Crystal & Space group & Case & Theory & Result & lab value \\
\hline
HgCu$_5$SbO$_6$ & P$\bar{3}$1c & - & SevenNet-0 (machine-learned potential) & elastic stiffness c44 22.72 GPa; Poisson's ratio (Hill) 0.424; isotropic aggregate V$_P$ 4.524 km s⁻¹; polycrystalline transverse sound velocity 1.647 km s⁻¹; Debye temperature from elastic wave velocities 239.2 K & - \\
Hf$_4$WC$_5$ (hafnium tungsten carbide) & R$\bar{3}$m & - & DFT (PBE) & D(E) averaged from about 0.2 eV below to about 0.2 eV above E$_F$ 0.199 states/eV per atom & - \\
Ca$_2$MgZn$_3$O$_6$ (calcium magnesium zinc oxide) & R3 & - & HSE06@PBE & calculated min. direct gap 3.328 eV & - \\
DyMn3CoB & P6/mmm & - & DFT (PBE) & lattice constant a 5.096 Å; cell length c 7.025 Å & - \\
hcp cadmium & - & - & DFT (PBEsol) & volume per atom 21.2 Å³ per atom & volume = 21.59 Å³/atom (diffraction) \\
antiperovskite Sc3InN & Pm-3m & - & PW91 & D(E) averaged from about 0.2 eV below to about 0.2 eV above E$_F$ 0.467 states/eV per atom & - \\
selenium & Pmma & +2.4% (100) biaxial strain, out-of-plane dimension fixed & vdW-DF2 & D(E) averaged from about 0.2 eV below to about 0.2 eV above E$_F$ 0.720 states/eV per atom; energy relative to the unstrained structure 9.172 meV atom⁻¹; mean in-plane normal stress in the tension-positive convention 2.131 GPa & - \\
PbBaZr$_2$O$_6$ (lead barium zirconium oxide) & P4/mmm & - & MACE-MPA-0 (machine-learned potential) & formation energy -2.97 eV per atom & - \\
Li$_8$HfO$_6$ (lithium hafnium oxide) & R$\bar{3}$ & - & HSE06@PBE & calculated energy band gap 7.20 eV & - \\
NbWSe$_4$ (niobium tungsten selenide) & P$\bar{6}$m2 & - & PBE+D3(BJ) & formation energy -0.69 eV per atom & - \\
tetragonal strontium hafnium ruthenium oxide (Sr2HfRuO6) & I4/m & biaxially strained by +1% in the (001) plane & DFT (PBEsol) & D(E) averaged from about 0.2 eV below to about 0.2 eV above E$_F$ 0.271 states/eV per atom; degree of spin polarisation around E$_F$ -92.51 %; maximum atom-resolved spin moment 1.386 μB; energy relative to the unstrained structure 2.511 meV atom⁻¹; mean in-plane normal stress in the tension-positive convention 3.361 GPa & - \\
SiGe & Pmna & - & Tersoff (force field) & incompressibility 86 GPa & - \\
tantalum pentoxide & Pmm2 & - & r2SCAN meta-GGA & directional harmonic mean hole mass ⟨1/m$_h$*⟩⁻¹ 1.810 mₑ & - \\
SnGeSe$_4$ & P$\bar{3}$m1 & -1.2% strain applied along the [0001] axis & DFT-LDA & volume per atom 22.7 Å³ per atom & - \\
AlGa$_3$Sb$_4$ (aluminum gallium antimonide) & Cm & - & HSE06@PBE & calculated energy band gap 0.79 eV & - \\
MgCdF$_4$ (magnesium cadmium fluoride) & Cmmm & under biaxial strain of +1.5% in the (010) plane & PET-OMAD-S (machine-learned potential) & lowest optical phonon frequency at Γ (imaginary shown as negative) 51.42 cm⁻¹ & - \\